Calculated properties

crystal, space group, method, net magnetization [μB/atom], measured
MgGa2V3O8, "C2/m, monoclinic", r2SCAN+U, 0.00, -
RbCu2P2S6, "P-1, triclinic", r2SCAN+rVV10, 0.00, -
EuMg2Bi2, "P-3m1, trigonal", r2SCAN+rVV10, 0.00, "saturation moment per atom 1.36 μB (trigonal CaAl2Si2-type, single crystal, 2 K, SQUID magnetometry)"
Cs2AgAmCl6, Fm-3m, r2SCAN+rVV10, 0.00, -